Calculated properties

Ca3Ta2Nb4O12 (Pmm2), pair: Nb Ta by PET-MAD, in a cluster expansion on structures that the potential relaxed and DFT didn't (remark: not scaled to DFT) => share of antisites at 1000 K by a learned potential's cluster expansion, scaled to DFT 65.6 %, ordering energy by a learned potential's cluster expansion, scaled to DFT -1 meV per atom
In4P2Te3 (Imm2) by HSE06 => computed least direct gap 0.45 eV
Ba3SnO (P63/mmc) by r2SCAN => volume 33 Å³ per atom; vs experimental value: Ba3SnO (Pm-3m): volume 32.34 Å³/atom (diffraction)
ZnGa2GeP4 (I-4), (121)-oriented surface by r2SCAN => surface energy 0.9 J/m²
KNa8V3O3S9 (Cmc21) by HSE06 => computed band gap 2.9 eV
NbGeSiP4 (R3m) by r²SCAN+D4 (remark: the magnetic order is undecided) => magnetic moment 0.1 μB per atom
tetragonal AgGaS2 by r2SCAN => formation energy -0.6 eV per atom; vs experimental value: formation enthalpy -302.8 kJ/mol (298 K, EMF)
Ca7Ge2Bi2 (R-3m) by r2SCAN => bulk modulus 34 GPa
Al2B3 (R-3m) by r²SCAN with the coupling to phonons => Sommerfeld coefficient γ in r2SCAN, with any correction for spin-orbit coupling 2.56 mJ/(mol K²)
LiZrPdIn (F-43m), temperature: 300 by Boltzmann equation in r²SCAN => mean lattice thermal conductivity at 300 K by the Boltzmann equation in r2SCAN 9.94 W/(m K), lattice thermal conductivity in its worst direction at 300 K by the Boltzmann equation in r2SCAN 9.94 W/(m K), ratio of the best direction's lattice thermal conductivity to the worst's at 300 K by the Boltzmann equation in r2SCAN 1.00, mean width of the phonons, as a share of their frequency, at 300 K by the Boltzmann equation in r2SCAN 0.43 %, share of the lattice thermal conductivity that is tunnelling between modes at 300 K by the Boltzmann equation in r2SCAN 2.02 %
RuSi (F-43m) by HSEsol => electronic permittivity 40.40, lowest optical vibration at Γ 420 cm⁻¹, highest vibration at Γ, with the longitudinal shift 458 cm⁻¹
SrIn2As2 (P63/mmc), (20-21)-oriented surface by r2SCAN => surface energy 0.7 J/m²